Calculated properties

r2SCAN predicts that AgCu2SbTe4 (space group I-42m) (keeping the AgCu2AsTe4 lattice) has an electronic DOS in a window of about ±0.2 eV centered on the Fermi energy of 0.120 states/eV per atom.
GAM predicts that cristobalite-type AlPO4 (space group I-4) has a volume of 15.7 Å³/atom. As measured, AlPO4 (P3221) has a volume of 12.88 Å³/atom (298 K, diffraction).